DFT results

Crystal & Space group & System & Method & Remark & Computed min. direct gap [eV] & expt. \\
\hline
Ca2ZrHfO6 & P4mm, #99 & - & PBE0 & - & 6.260 & - \\
hawleyite (cadmium monosulfide) & - & -0.75% (111) biaxial strain & GW (G0W0 from PBE) & - & 1.928 & unstrained CdS (zincblende, F-43m): band gap = 2.4 eV (300 K, direct) \\
AlBN2 & Cm, #8 & +0.5% (001) biaxial strain & r2SCAN+rVV10 & - & 3.280 & - \\
TiSiC2 & P6_3mc, #186 & pressure: 4 GPa & r2SCAN meta-GGA & - & 1.282 & - \\
laurite (ruthenium(IV) sulfide) & - & - & DFT-LDA & - & 0.658 & smallest direct gap = 1.85 eV \\
hafnium(IV) silicate & P2, #3 & - & BLYP & - & 4.812 & - \\
BaPSe3 & P2_1/c, #14 & uniaxially strained by +1.6% along [001] & HSE06@PBE & - & 3.132 & - \\
InGa3Se3S & P3m1, #156 & +1.6% (0001) biaxial strain, out-of-plane dimension fixed & HSE06@PBE & - & 1.091 & - \\
Na4SnO4 & P-1 & +2% uniaxial strain along [001] & DFT (PBE) & - & 2.111 & - \\
lead zirconate titanate 50/50 & I4mm, #107 & +1.5% (001) biaxial strain, out-of-plane dimension fixed & DFT (PBEsol) & - & 2.523 & - \\
Al2SeS & P-3m1 & - & GW (G0W0 from PBE) & - & 3.286 & - \\
rock-salt ZnO & Fm-3m & +1.6% biaxial strain in the (001) plane, other dimensions held & GW (G0W0 from LDA) & - & 3.444 & unstrained ZnO (P63mc): band gap = 3.2 eV (300 K) \\
Tl4O3 & - & atomically thin sheet & HSE06@PBE & - & 2.111 & - \\
Zn5S3Te2 & C2, #5 & uniaxially strained by +2% along [010] & DFT (PBEsol) & - & 1.423 & - \\
BiIn2GaO6 & R3, #146 & - & HSE06@PBE & - & 3.466 & - \\
Cd6S5Se & P3m1, #156 & - & HSE06 hybrid DFT & - & 1.772 & - \\
InAl2N3 & Cmc2_1, #36 & +1% (001) biaxial strain & PBE0@PBE & - & 3.982 & - \\
ScGa2AlO6 & Cm, #8 & pressure: 2.5 GPa & GLLB-SC & - & 5.254 & - \\
TlAlSe2 & I4/mcm, #140 & - & DFT-LDA & - & 0.161 & - \\
Ga2Al2P3As & Amm2, #38 & under +3.6% shear between [001] and [010] & GW (G0W0 from PBE) & - & 1.983 & - \\
diindium trioxide & R-3, #148 & under +5.4% shear between [0001] and [11-20] & DFT (PBEsol) & - & 1.203 & unstrained In2O3 (Ia-3): optical gap = 3.7 eV \\
thortveitite-type indium digermanate & C2/m, #12 & +1.5% (001) biaxial strain & DFT-LDA & - & 1.694 & unstrained In2Ge2O7 (C2/m): band gap = 4.43 eV \\
cubic perovskite CsCaF3 & Pm-3m & +3% biaxial strain in the (001) plane & HSE06@PBE & - & 8.744 & - \\
sodium tetrathiophosphate & I-43m, #217 & - & DFT (PBE) & - & 2.224 & Na3PS4 (P-421c): band gap = 4.05 eV (powder, UV-vis diffuse reflectance) \\
RbF & Fm-3m & - & DFT-LDA & doubtful & 5.907 & band gap = 10.0 eV (cubic NaCl) \\
Pb3ZrTi2O9 & Pmm2, #25 & - & vdW-DF & - & 2.438 & - \\
BaSrHf2O6 & Amm2, #38 & +1% (001) biaxial strain & mBJ & - & 5.400 & - \\
GaAlAs2 & Pmc2_1, #26 & - & r2SCAN meta-GGA & - & 1.500 & - \\
MgZnSe2 & R3m, #160 & pressure: 0.5 GPa & DFT (PBE) & - & 1.699 & - \\
GeSi3O8 & Immm, #71 & uniaxially strained by -1.5% along [010] & DFT-LDA & - & 3.682 & - \\
K2TaVO6 & Amm2, #38 & -0.75% (001) biaxial strain & HSE06 hybrid DFT & - & 3.821 & - \\
W3MoO12 & P4 & +2% biaxial strain in the (001) plane & HSE06@PBE & - & 1.808 & - \\